Within PET-MAD-S 1.6 (machine-learned potential), Pb$_{3}$S$_{2}$Se in P$\bar{3}$m1, No. 164 (+0.8% biaxial strain in the (0001) plane) is found to have a mean atomic volume of 27.8 Å3/atom.
NbMnCoIn in F$\bar{4}$3m, No. 216 was studied in SevenNet-l3i5 (machine-learned potential) (remark: without LO-TO splitting), where its highest-frequency Γ mode without LO–TO splitting equals 220 cm⁻¹.
silicon(IV) oxide in I4/mmm, No. 139 was studied in PBE, where its theoretical minimum direct energy gap equals 5.356 eV. In the lab, SiO2 (P42/mnm) shows an optical gap of 8.75 eV (single crystal, 290 K, optical absorption threshold).
Within PBE, wurtzite CuCl in P63mc (+0.8% uniaxial strain along [1-100]) is found to have a reciprocal of the direction-averaged inverse hole effective mass of 0.901 mₑ, an energy relative to the unstrained structure of 0.122 meV/atom and a stress along the uniaxial loading direction (positive for tension) of 0.248 GPa. Measurements on unstrained CuCl (F-43m) find a hole mass of 2 m_e (experimental value from a literature table).
Ga$_{6}$P$_{5}$As in Pmm2, No. 25 was studied in PBE, where its length of lattice vector a equals 3.923 Å, its unit-cell parameter b equals 11.77 Å, its c equals 5.534 Å, its density equals 4.212 g cm⁻³ and its mean nearest-neighbour distance equals 2.390 Å.
Within LDA, Cd2Hg2ZnTe5 in Imm2 is found to have a B$_{0}$ of 50 GPa.
Mn$_{8}$TlO$_{13}$ in R$\bar{3}$, No. 148 was studied in PBE+U, where its net magnetization equals 1.41 Bohr magnetons per atom.
tungsten monophosphide in P6$_{3}$/mmc, No. 194 (at 2.5 GPa, started as wurtzite) was studied in LDA (VWN), where its density of states N(E) averaged over approximately E$_{F}$ ± 0.2 eV equals 0.926 states/eV per atom and its avg. Fermi velocity v$_{F}$ equals 4.205 10⁵ m/s.
GeSi$_{5}$C$_{5}$Sn in R3, No. 146 (-1% biaxial strain in the (0001) plane) was studied in PBEsol, where its mean atomic volume equals 12.6 Å3/atom.
ordered Ba$_{0.2}$Sr$_{0.8}$ in R$\bar{3}$m, No. 166 was studied in PET-OMAD-S (machine-learned potential), where its mean atomic volume equals 53.2 Å3/atom.
Fe$_{3}$CoPtNi in P3m1, No. 156 (-2.25% biaxial strain in the (0001) plane) was studied in EAM (force field), where its energy relative to the unstrained structure equals 15.85 meV/atom and its mean in-plane stress (negative in compression) equals -10.07 GPa.
MoTaCSi in R3m, No. 160 was studied in SevenNet-l3i5 (machine-learned potential), where its formation enthalpy equals -0.36 eV atom⁻¹.
Au$_{2}$Bi in Fd$\bar{3}$m, No. 227 was studied in PET-OMat-S (machine-learned potential), where its B$_{0}$ equals 104 GPa.
Within PBEsol, cobalt monoselenide in P6$_{3}$/mmc, No. 194 (+1.5% uniaxial strain along [0001]) is found to have a density of states N(E) averaged over approximately E$_{F}$ ± 0.2 eV of 0.936 states/eV per atom, an energy relative to the unstrained structure of 1.733 meV/atom and a stress along the uniaxial loading direction (positive for tension) of 2.690 GPa.
Within PBE, Ag$_{2}$PbGeSe$_{4}$ in I$\bar{4}$, No. 82 (+2% uniaxial strain along [110], other dimensions held) is found to have a mean nearest-neighbour distance of 2.568 Å, a shortest Ag–neighbor distance in the first coordination shell of 2.690 Å and a longest Ag–neighbour distance in the first coordination sphere of 2.778 Å.
TiPt6Si6 in P6/mmm (at 10 GPa) was studied in PBE, where its theoretical band gap equals 0.00 eV.
cubic diamond (carbon) was studied in non-SCC DFTB (tight binding), where its B$_{0}$ equals 485 GPa. Experiment gives it a bulk modulus of 435 GPa (diamond).
D023 hafnium trialuminide (at 2.5 GPa) was studied in PET-OMAD-S (machine-learned potential), where its mean atomic volume equals 16.4 Å3/atom.
W$_{2}$MoSi$_{6}$ in C2/m, No. 12 (-4.5% biaxial strain in the (001) plane) was studied in LDA, where its density of states N(E) averaged over approximately E$_{F}$ ± 0.2 eV equals 0.119 states/eV per atom.
Bi$_{2}$RuAlO$_{6}$ in P4/mmm, No. 123 was studied in SevenNet-l3i5 (machine-learned potential), where its mean atomic volume equals 11.7 Å3/atom.
Within rigid-ion Morse (force field), rutile SnO2 in P42/mnm (+0.75% uniaxial strain along [100]) is found to have an energy relative to the unstrained structure of 0.381 meV/atom and a stress along the uniaxial loading direction (positive for tension) of 1.356 GPa.
Within PBEsol, Sn$_{2}$CSi$_{5}$ in Cmm2, No. 35 (at 2 GPa) is found to have a mean atomic volume of 19.8 Å3/atom.
Si$_{6}$Ge$_{5}$Sn in P3m1, No. 156 was studied in MACE-MPA-0 (machine-learned potential), where its elastic stiffness coefficient c$_{44}$ equals 33.90 GPa.
Within LDA, germanium(II) sulfide in R3m, No. 160 (-1% biaxial strain in the (0001) plane) is found to have an energy relative to the unstrained structure of 1.789 meV/atom and a mean in-plane stress (negative in compression) of -1.322 GPa.